Calculated properties

Calculations on the (11-20) surface of Zn2AsBr [R3m] (4.1 Å film) with PBE+D3 yield a calculated smallest valence-to-conduction band gap at the same k-point of 2.716 eV. Calculations on Ga6PAs5 [Cm] with GLLB-SC yield a calculated smallest valence-to-conduction band gap at the same k-point of 0.886 eV. In the lab, bulk Cs2HfCl6 (Fm-3m) shows an optical gap of 5.6 eV (powder, photoluminescence excitation maximum of the intrinsic 375 nm emission). Calculations on the (111) surface of Cs2HfCl6 [Fm-3m] (17.8 Å film) with HSE06@PBE yield a calculated smallest valence-to-conduction band gap at the same k-point of 5.822 eV. Calculations on the (010) surface of Ga4PAsSb2 [Cm] (10.3 Å film) with PBEsol yield a calculated smallest valence-to-conduction band gap at the same k-point of 0.725 eV. Measurements on bulk MgTe (F-43m) find a band gap of 3.6 eV. Calculations on the (110) surface of MgTe [Fm-3m] (16.7 Å film) with PBE0@PBE yield a calculated smallest valence-to-conduction band gap at the same k-point of 1.829 eV. Calculations on ScInN2 [P4/mmm] with HSE06 yield a calculated smallest valence-to-conduction band gap at the same k-point of 2.127 eV. Experimentally, bulk LiTaO3 (R3c) has a smallest direct gap of 4.9 eV (298 K). Calculations on the (11-20) surface of LiNbO3-type LiTaO3 (7.7 Å film) with vdW-DF-C09 yield a calculated smallest valence-to-conduction band gap at the same k-point of 3.049 eV. Experiment gives ZrO2 (monoclinic, P21/c) a smallest direct gap of 5.3 eV (electron energy loss spectroscopy). Calculations on rutile-type ZrO2 [P42/mnm] with r²SCAN yield a calculated smallest valence-to-conduction band gap at the same k-point of 4.151 eV. As measured, Y2O3 (Ia-3) has a band gap of 5.6 eV (approximate). Calculations on Y2O3 [R-3c] with PBEsol yield a calculated smallest valence-to-conduction band gap at the same k-point of 4.473 eV. With HSE06@PBE, we obtain for orthorhombic BaCl2 [Pnma] a calculated smallest valence-to-conduction band gap at the same k-point of 6.321 eV. With PBE0, we obtain for the (11-20) surface of Cd3Hg2S4Se [R3m] (8.5 Å film) a calculated smallest valence-to-conduction band gap at the same k-point of 2.649 eV. Measurements on MgZnO2 (alloy, P63mc) find a band gap of 4.5 eV (film). Calculations on the (110) surface of MgZnO2 [P4/mmm] (10.5 Å film) with PBEsol yield a calculated smallest valence-to-conduction band gap at the same k-point of 2.761 eV.